As measured, LaPd2Al3 (P6/mmm) has a volume of 18.51 Å³/atom (diffraction). Within PBEsol, hexagonal LaPd2Al3 [P6/mmm, #191] is found to have a V/N of 18.2 Å^3/atom.